First-principles data

crystal, space group, system, theory, remark, result, expt.
tetragonal Ga5RhLa, P4/mmm, "neutral B interstitial defect, 28-atom cell, from the pure elements", PBEsol, -, formation energy 0.84 eV, -
Cs3Bi2Cl9, P321, "(0001) surface, 9.4 Å film", HSE06, -, ionization potential 6.93 eV, -
tetragonal Al4NiIr2Ru(1 1 0) surface, P4mm, 8.4 Å film, PBEsol, -, density of states within about 0.2 eV of the Fermi level 0.498 states/eV per atom, -
monoclinic TiZr2HfN4(0 1 0) surface, C2/m, 4.7 Å film, AM05, -, theoretical band gap 0.00 eV, -
Ga5NAs4, Imm2, "neutral Ga vacancy (next to 1 N), 30-atom cell, from the pure elements", PBEsol, -, formation energy 3.03 eV, -
tetragonal Ni4Co4Mn, I4/mmm, -, MEAM (force field), -, bulk modulus 195 GPa, -
tetragonal LiRbSe, P4/nmm, -, vdW-DF-C09, doubtful: it includes the strain energy of another functional's geometry, formation energy -1.37 eV per atom, -
Mg2Si, P-62m, -, PBEsol, -, volume 19.3 Å³ per atom, Mg2Si (Fm-3m): volume = 21.34 Å³/atom (diffraction)
tetragonal AlCo4B, I422, -, r2SCAN, -, theoretical band gap 0.00 eV, -
Co2BiO6, P-31m, -, PBEsol, -, net magnetic moment 0.18 μB per atom, -
hexagonal Rb2K4SbBi, P-6m2, -, BEEF-vdW, -, formation energy -0.37 eV per atom, -
hexagonal Rh6CaGe3Sb, P-6m2, "Sn-on-Ge substitution, 1 in 9", AM05, -, density of states within about 0.4 eV of the Fermi level 0.420 states/eV per atom, -